* ilmenite-type LiNbO3 (space group R-3): HSE06 volume 11.1 Å3/atom [measured: volume = 11.26 Å³/atom (diffraction)]